Simulation summary

Compound & Symmetry & Case & Method & Remark & Result & experimental value \\
\hline
Ag2BiSbO4 & C2 & on the lattice of K2BiSbO4 & DFT (LDA) & - & hole mass (harmonic mean over directions) 1.141 m_e & - \\
NbW$_2$Ge$_2$Si$_4$ & Fmm2, no. 42 & - & hybrid DFT (HSE06) & - & volume 14 Å³ per atom & - \\
Zr2B3 & Cmcm & +2% uniaxial strain along [001], other dimensions held & DFT (r2SCAN) & - & density of states within about 0.2 eV of the Fermi level 0.358 states/eV per atom; energy relative to the unstrained cell 6.988 meV/atom; uniaxial stress, positive in tension 9.397 GPa & - \\
Zr6Al2PN & C2/m & - & PET-OMat-S (machine-learned potential) & - & formation energy -0.9 eV per atom & - \\
BaCdCu$_4$O$_6$ & Pmm2, no. 25 & - & DFT (LDA) & doubtful: it includes the strain energy of another functional's geometry & formation energy -1.2 eV per atom & - \\
CdTiSi$_2$O$_7$ & C2, no. 5 & - & v2-sregTM & doubtful & electron effective mass 2.18 electron masses & - \\
Rb$_2$CaSe$_2$O$_8$ & R$\bar{3}$m, no. 166 & -2.25% (0001) biaxial strain, out-of-plane dimension fixed & DFT (PBEsol) & doubtful & hole mass (harmonic mean over directions) 2.978 m_e & - \\
Rh2CoAl4 & P4/mmm & - & DFT (r2SCAN) & - & density of states within about 0.2 eV of the Fermi level 0.429 states/eV per atom; shear modulus (Hill average) 76.37 GPa; Young's modulus (Hill average) 199.2 GPa; elastic constant C11 295.8 GPa; elastic constant C12 88.07 GPa; elastic constant C13 121.2 GPa & - \\
RbGdTe$_2$ & R$\bar{3}$m, no. 166 & - & hybrid DFT (HSE06) & - & magnetic moment 1.8 μB per atom & - \\
ReCo$_2$Si & Fm$\bar{3}$m, no. 225 & - & SevenNet-0 (machine-learned potential) & - & formation energy -0.1 eV per atom & - \\
Hg4SSe2Te & I-42m & - & DFT (r2SCAN) & doubtful & formation energy -0.2 eV per atom & - \\
AlScPt$_2$Ga$_2$ & P$\bar{3}$m1, no. 164 & - & hybrid DFT (HSE06) & - & density of states within about 0.2 eV of the Fermi level 0.309 states/eV per atom & - \\
MoCo2Ni & I-4m2 & - & SevenNet-l3i5 (machine-learned potential) & - & shear modulus (Hill average) 94.47 GPa; Young's modulus (Hill average) 254.2 GPa; elastic constant C11 332.9 GPa; elastic constant C12 256.9 GPa; elastic constant C13 228.4 GPa; elastic constant C33 372.8 GPa & - \\
Cr3NbHf2N6 & P3m1 & at 10 GPa & DFT (LDA) & - & density of states within about 0.4 eV of the Fermi level 0.513 states/eV per atom; spin polarisation near the Fermi level 22.96 %; largest spin moment on one atom 1.734 μB & - \\
ilmenite-type MgGeO3 & R-3 & +0.5% uniaxial strain along [0001] & hybrid DFT (HSE06) & - & calculated smallest direct gap 6.146 eV; hole mass (harmonic mean over directions) 1.593 m_e; energy relative to the unstrained cell 0.159 meV/atom; uniaxial stress, positive in tension 1.440 GPa & unstrained MgGeO3 (Pbca): optical gap = 5.68 eV (polycrystal, 295 K, diffuse reflectance) \\
LiBi$_4$Sb$_3$O$_{14}$ & C2/c, no. 15 & - & r2SCAN+D3(BJ) & - & volume 13 Å³ per atom & - \\
V$_2$Rh$_3$Pt & Cmmm, no. 65 & - & DFT (PBEsol) & - & volume 13 Å³ per atom & - \\
LaRhSi2 & Cmcm & - & DFT (r2SCAN) & - & formation energy -1.0 eV per atom & - \\
Ag2PbSiO4 & I-4 & at 12 GPa & hybrid DFT (HSE06) & - & change in volume -10.23 % & - \\
Hf3Zr3N2 & R32 & at 6 GPa & DFT (PBEsol) & - & volume 17 Å³ per atom & - \\
LuCu$_2$O$_4$ & I4$_1$/a, no. 88 & under uniaxial strain of +2% in the [001] direction, other dimensions fixed & DFT (r2SCAN) & - & mean distance to the nearest neighbour 1.943 Å; shortest distance from O to its first shell of neighbours 1.880 Å; longest distance from O to its first shell of neighbours 1.919 Å & - \\
PdInF6 & P-1 & -2.4% uniaxial strain along [100] & DFT (PBEsol) & - & energy relative to the unstrained cell 1.139 meV/atom; uniaxial stress, positive in tension -0.488 GPa & - \\
HfFeAl$_5$ & P4/mmm, no. 123 & at p = 10 GPa & DFT (PBEsol) & - & calculated band gap 0.0 eV & - \\
MgCrF5 & C2/c & on the lattice of MnCrF5 & DFT (r2SCAN) & - & calculated band gap 2.4 eV & - \\